Computed values

Sr₆YSc(BO₃)₆ [R3̄, #148] by r2SCAN → position of the strongest Raman peak 336 cm-1, strongest Raman peak area as % of total spectral area 13, absolute Raman scattering efficiency of the strongest line 15 ×10⁻⁹ per cm per sr, total Raman scattering efficiency 120 ×10⁻⁹ per cm per sr, average electronic permittivity εel 3.08
Ga2Te2S [Imm2] by r²SCAN+rVV10 and r²SCAN → position of the strongest Raman peak 107 cm-1, strongest Raman peak area as % of total spectral area 43, absolute Raman scattering efficiency of the strongest line 6700 ×10⁻⁹ per cm per sr, total Raman scattering efficiency 16000 ×10⁻⁹ per cm per sr, average electronic permittivity εel 7.94
La₂WO₆ [P2₁2₁2₁, #19] by r2SCAN → position of the strongest Raman peak 806 cm-1, strongest Raman peak area as % of total spectral area 20, absolute Raman scattering efficiency of the strongest line 240 ×10⁻⁹ per cm per sr, total Raman scattering efficiency 1200 ×10⁻⁹ per cm per sr, average electronic permittivity εel 4.41
γ-BiBO [P2₁/c, #14] by r2SCAN → position of the strongest Raman peak 199 cm-1, strongest Raman peak area as % of total spectral area 16, absolute Raman scattering efficiency of the strongest line 140 ×10⁻⁹ per cm per sr, total Raman scattering efficiency 920 ×10⁻⁹ per cm per sr, average electronic permittivity εel 4.05; vs experimental value: BiB3O6 (monoclinic, C2): electronic permittivity = 2.9 (single crystal, along b, 300 K, polarized IR reflectivity)
TiSn₂O₄ [P4₂/mbc, #135] by r2SCAN → position of the strongest Raman peak 652 cm-1, strongest Raman peak area as % of total spectral area 39, absolute Raman scattering efficiency of the strongest line 2400 ×10⁻⁹ per cm per sr, total Raman scattering efficiency 6100 ×10⁻⁹ per cm per sr, average electronic permittivity εel 6.48
hafnium (Hf) [P6/mmm, #191] by r2SCAN → position of the strongest Raman peak 117 cm-1
HoSI [Pmmn] by r²SCAN+rVV10 and r²SCAN → position of the strongest Raman peak 160 cm-1, strongest Raman peak area as % of total spectral area 40, absolute Raman scattering efficiency of the strongest line 390 ×10⁻⁹ per cm per sr, total Raman scattering efficiency 970 ×10⁻⁹ per cm per sr, average electronic permittivity εel 4.59
Ba₂MgB₆O₁₂ [R3̄, #148] by r2SCAN → position of the strongest Raman peak 145 cm-1, strongest Raman peak area as % of total spectral area 16, absolute Raman scattering efficiency of the strongest line 18 ×10⁻⁹ per cm per sr, total Raman scattering efficiency 110 ×10⁻⁹ per cm per sr, average electronic permittivity εel 2.83
Mg₃MoN₄ [Pmn2₁, #31] by r2SCAN → position of the strongest Raman peak 876 cm-1, strongest Raman peak area as % of total spectral area 47, absolute Raman scattering efficiency of the strongest line 330 ×10⁻⁹ per cm per sr, total Raman scattering efficiency 700 ×10⁻⁹ per cm per sr, average electronic permittivity εel 4.88
Zn₅Se₄S [P3m1, #156] by r2SCAN → position of the strongest Raman peak 51 cm-1, strongest Raman peak area as % of total spectral area 13, absolute Raman scattering efficiency of the strongest line 8.7 ×10⁻⁹ per cm per sr, total Raman scattering efficiency 69 ×10⁻⁹ per cm per sr, average electronic permittivity εel 6.12
Mg2ZnAs2 [P3m1] by r2SCAN → position of the strongest Raman peak 172 cm-1, strongest Raman peak area as % of total spectral area 55, absolute Raman scattering efficiency of the strongest line 3500 ×10⁻⁹ per cm per sr, total Raman scattering efficiency 6300 ×10⁻⁹ per cm per sr, average electronic permittivity εel 10.83
Ga₅As₃S₃ [Pmm2, #25] by r2SCAN → position of the strongest Raman peak 120 cm-1, strongest Raman peak area as % of total spectral area 41, absolute Raman scattering efficiency of the strongest line 2000 ×10⁻⁹ per cm per sr, total Raman scattering efficiency 4700 ×10⁻⁹ per cm per sr, average electronic permittivity εel 7.90